trigonal SnC (space group P3m1, trigonal) by DFT-PBEsol -> volume 16.0 Å³ per atom
V5Se4 (space group I4/m) by CHGNet 0.3.0 (machine-learned potential) -> volume 16.2 Å³ per atom
tetragonal Ru2ZnGa (space group I4/mmm, tetragonal) by PET-OMat-S (machine-learned potential) -> volume 14.3 Å³ per atom
cubic Ni7Si (space group Fm-3m, cubic), -2.4% uniaxial strain along [111] by SevenNet-l3i5 (machine-learned potential) -> volume 10.6 Å³ per atom
MnHg3Se4 (space group P-43m), no spin by MS-PBEl -> volume 27.7 Å³ per atom
beta-MoSi2, -1.5% uniaxial strain along [11-20] by PET-MAD-S 1.6 (machine-learned potential) -> volume 13.1 Å³ per atom; vs lab value: unstrained MoSi2 (I4/mmm): volume 13.42 Å³/atom (diffraction)
cubic perovskite PbMoO3 (space group Pm-3m, cubic) by DFT-PBEsol -> volume 12.6 Å³ per atom
VCrN (space group P-31m) by DFT-HSE06 -> volume 9.6 Å³ per atom
Nb7Ru (space group Im-3m) by rMS-RPBEl -> volume 17.2 Å³ per atom
orthorhombic CoNi3Si8 (space group Cmmm, orthorhombic), +2.25% biaxial strain in the (010) plane by GFN1-xTB (tight binding) -> volume 14.7 Å³ per atom
tetragonal Al2S2Se (space group I4_1md, tetragonal) by PET-OMat-S (machine-learned potential) -> volume 25.1 Å³ per atom
beta-CuCNS (space group P6_3mc, hexagonal), -3% uniaxial strain along [11-20] by DFT-PBEsol -> volume 16.5 Å³ per atom; vs lab value: unstrained CuCNS (Pbca): volume 16.53 Å³/atom (diffraction)